MACE-MPA-0 (machine-learned potential) run on RhPd₂Sn [P4/mmm] (remark: without LO-TO splitting) finished: top zone-centre optical mode = 192 1/cm
rVV10 run on paraguanajuatite (Bi₂Se₃), -4.5% uniaxial strain along [0001], other dimensions held (remark: without LO-TO splitting) finished: top zone-centre optical mode = 174 1/cm [observed: unstrained Bi2Se3 (rhombohedral tetradymite, R-3m): highest zone-centre phonon 178.2 cm⁻¹ (single crystal, 10 K, Raman scattering)]
HISS run on PdAu₂Zn₂ [R3̄m] finished: lowest Γ-point phonon frequency excluding acoustic modes (imaginary reported as negative) = 94.57 1/cm
HSE06 hybrid DFT run on ordered Rb₀.₅K₀.₅Br [Fm3̄m] finished: lowest Γ-point phonon frequency excluding acoustic modes (imaginary reported as negative) = 70.78 1/cm
DFT-LDA run on TlHSe [P1̄] (remark: doubtful: it relaxed to a cell whose proportions differ from the given one's by over 8%) finished: lowest Γ-point phonon frequency excluding acoustic modes (imaginary reported as negative) = 27.60 1/cm
GGA-PBEsol run on LaPtSn₂Si [I4mm] finished: volume = 22 Å3/atom
SevenNet-l3i5 (machine-learned potential) run on BaScAl [P4/nmm] (remark: doubtful: it relaxed to a cell whose proportions differ from the given one's by over 8%) finished: formation energy from the elements = -0.2 eV atom⁻¹
HSE06 hybrid DFT run on Al₃W₂Mo [P2/m] finished: theoretical energy gap = 0.0 eV
GGA-PBEsol run on SrAl₂C₂ [P3̄m1] finished: electron effective mass = 0.34 m_0
r2SCAN meta-GGA run on SnO₂ [Pbca], +1% biaxial strain in the (001) plane finished: volume = 11 Å3/atom [observed: unstrained SnO2 (P42/mnm): volume 11.92 Å³/atom (diffraction)]
GGA-PBEsol run on CaIn₄Sb₂ [R3̄m] finished: electronic density of states near the Fermi level (within about 0.2 eV) = 0.613 states/eV per atom
PET-OMAD-S (machine-learned potential) run on Sr3Ca3SnS8 [R-3m], +3% uniaxial strain along [11-20], other dimensions held finished: energy relative to the unstrained structure = 5.738 meV atom⁻¹, σ_uniaxial (tensile > 0) = 2.311 GPa
GGA-PBEsol run on Ca₂AgCuAs₂ [P6̄m2] finished: lowest Γ-point phonon frequency excluding acoustic modes (imaginary reported as negative) = -25.44 1/cm
r2SCAN meta-GGA run on B1 ScP finished: formation energy from the elements = -1.7 eV atom⁻¹ [observed: formation enthalpy -343 kJ/mol (298 K, Knudsen effusion at 1767-2209 K)]
r²SCAN+SOC run on Ta₃W₅ [P4/mmm] finished: formation energy from the elements = -0.1 eV atom⁻¹
GGA-PBEsol run on NbSi3C4 [P3m1] finished: formation energy from the elements = 0.0 eV atom⁻¹
LDA (VWN) run on ordered Sc₀.₅Ga₀.₅N [P3m1] finished: theoretical energy gap = 2.1 eV
r2SCAN meta-GGA run on BeHg₃Te₄ [P3m1] (remark: without LO-TO splitting) finished: top zone-centre optical mode = 449 1/cm
PBEsol+D3(BJ) run on Mg₂SiO₄ [P3̄m1], +2.4% uniaxial strain along [1-100], other dimensions held finished: theoretical energy gap = 4.6 eV [observed: unstrained Mg2SiO4 (forsterite, Pnma): optical gap 7.5 eV (single crystal, onset of absorption, possibly excitonic, band gap may be higher, optical transmission)]
PET-OMAD-S (machine-learned potential) run on SrYAgSe₃ [Cmcm] finished: isotropic shear modulus μ (Hill approximation) = 13.65 GPa, Hill-averaged Young's modulus = 37.36 GPa, isotropic Poisson ratio (VRH) = 0.368, longitudinal acoustic velocity (polycrystalline average) = 3.340 km/s, isotropic aggregate V_S = 1.526 km/s, elastic Debye temperature θ_D = 176.0 K
GGA-PBEsol run on ordered CsAcSe₀.₅S₁.₅ [Pm], +0.8% uniaxial strain along [100] (remark: without LO-TO splitting) finished: top zone-centre optical mode = 227 1/cm
r2SCAN meta-GGA run on LaPdMnGe₂ [I4̄m2], +2% biaxial strain in the (110) plane, other dimensions held (remark: without LO-TO splitting) finished: top zone-centre optical mode = 211 1/cm
mBEEF run on Cs₄AuIBrCl [P2/m] finished: mixing enthalpy with respect to P2/m Cs₄AuBr₂Cl and P2/m Cs₄AuI₂Cl = -0.580 meV atom⁻¹
rev-vdW-DF2 run on SnSTe [C2/m], +1.6% biaxial strain in the (100) plane, other dimensions held finished: lowest Γ-point phonon frequency excluding acoustic modes (imaginary reported as negative) = 51.49 1/cm
r2SCAN meta-GGA run on Na₂LaBiSe₄ [P2/m] (remark: doubtful) finished: electron effective mass = 0.33 m_0
SevenNet-0 (machine-learned potential) run on Cu₂MnSiSe₄ [I4̄2m] finished: lowest Γ-point phonon frequency excluding acoustic modes (imaginary reported as negative) = 50.19 1/cm
SevenNet-l3i5 (machine-learned potential) run on α-VIr [Cmmm], -1% uniaxial strain along [100] (remark: doubtful: it relaxed to a cell whose proportions differ from the given one's by over 8%) finished: volume = 14 Å3/atom [observed: unstrained VIr (Cmmm): volume 13.67 Å³/atom (diffraction)]
GGA-PBEsol run on VRhZn [P4/nmm], -1% biaxial strain in the (001) plane finished: volume = 13 Å3/atom
PET-OMAD-S (machine-learned potential) run on Mg3SnO [Pm-3m] (remark: without LO-TO splitting) finished: top zone-centre optical mode = 321 1/cm
DFT-LDA run on AgCu₂Ga [P6̄m2], on the lattice of AgCu2Al finished: electronic density of states near the Fermi level (within about 0.2 eV) = 0.215 states/eV per atom, average Fermi velocity = 9.836 10⁵ m/s
GGA-PBEsol run on ordered PbZnSe₁.₅Te₀.₅ [Cm] finished: directionally averaged hole effective mass (harmonic mean) = 0.684 m_0
SOGGA11 run on TaAs [I41md], +1.5% uniaxial strain along [001], other dimensions held finished: energy relative to the unstrained structure = 2.749 meV atom⁻¹, σ_uniaxial (tensile > 0) = 3.463 GPa